Calculated properties

Formula & Space group & System & Theory & Remark & Result & experiment \\
\hline
tetragonal ordered CuIn$_{0.5}$Ga$_{0.5}$S$_2$ & I-42m & for T = 600 K & r²SCAN & - & frequency below which heat is carried in 100 nm grains (50%) 46 cm-1; frequency below which heat is carried in 100 nm grains (90%) 92 cm-1 & - \\
perovskite SmRhO$_3$ & - & for T = 300 K & r²SCAN & - & frequency below which heat is carried in 100 nm grains (50%) 92 cm-1; frequency below which heat is carried in 100 nm grains (90%) 246 cm-1 & - \\
CrAu4 & I4/m & at 300 K & r²SCAN & metallic, and in good metals electrons carry most of the heat; the lattice part leaves out scattering by electrons, so may be too high & electronic thermal conductivity by Wiedemann Franz at 300 K (PBEsol) 92 W/(m K); lattice thermal conductivity 1.7 W/(m K); isotopically pure lattice thermal conductivity 1.7 W/(m K); lattice thermal conductivity in 100 nm grains 1.4 W/(m K); lattice thermal diffusivity 0.74 mm²/s; isochoric heat capacity 2.37 MJ/(m³ K); heat capacity weighted anharmonic linewidth percent of frequency 3.6 & - \\
ilmenite-type CuVO$_3$ & R-3 & negative charge carriers (e⁻) & HSE06 + spin-orbit coupling & - & Seebeck coefficient at 300 K (doping 1e+18 per cm³) -742 μV/K; Seebeck coefficient at 300 K (doping 1e+19 per cm³) -544 μV/K; Seebeck coefficient at 300 K (doping 1e+20 per cm³) -347 μV/K; Seebeck coefficient at 300 K (doping 1e+21 per cm³) -163 μV/K & - \\
cubic SnSe$_2$ & Fd-3m & - & r²SCAN+rVV10 & - & highest mode slope 4.0 cm-1/GPa; highest mode Gruneisen parameter 0.68; least Gruneisen parameter of modes from 50 cm-1 0.3; bulk modulus 40 GPa & - \\
β-Ti$_3$Au & Pm-3n & - & r²SCAN & - & zero point swelling 0.41 % of volume; volume at 300 K 16.64 Å³/atom; density at 300 K 8.50 g/cm³; static bulk modulus 144 GPa; bulk modulus at 0 K 142 GPa; bulk modulus at 300 K 139 GPa & volume 16.54 Å³/atom (diffraction) \\
rhombohedral RbTi$_2$(PO$_4$)$_3$ & R-3c & for T = 300 K & r²SCAN & - & lattice thermal conductivity (a) 2.0 W/(m K); lattice thermal conductivity (b) 2.0 W/(m K); lattice thermal conductivity (c) 2.5 W/(m K) & - \\
Sr4PdO6 & R-3c & holes & r²SCAN + spin-orbit coupling & - & highest power factor over relaxation time (300 K) 8.2 ×10¹⁰ W/(m K² s); highest power factor over relaxation time (600 K) 14 ×10¹⁰ W/(m K² s); highest power factor over relaxation time (900 K) 17 ×10¹⁰ W/(m K² s) & - \\